With r2SCAN+U, we obtain for Cu3CoO4 (Pmma, #51) a volume of 10.2 Å³ per atom.
Calculations on Cu2NiMnO4 (P2/m) with r2SCAN+U yield a volume of 10.8 Å³ per atom.
Calculations on BiTaS2 (P-3m1, #164) with r2SCAN+rVV10 yield a volume of 22.0 Å³ per atom.
With r2SCAN, we obtain for V2TcO6 (C2/m) a volume of 10.2 Å³ per atom.
With HSE06, we obtain for Mg2ZnN2 (P4_2/nmc, #137) a volume of 12.2 Å³ per atom.
With r2SCAN+U, we obtain for Ti7O10 (Cm, #8) a volume of 10.6 Å³ per atom.
With r2SCAN, we obtain for KCu3S2 (C2/m, #12) a volume of 17.8 Å³ per atom. Experiment gives it a volume of 18.23 Å³/atom (diffraction).
With PBE, we obtain for SnF3 (R-3, #148) a volume of 20.4 Å³ per atom.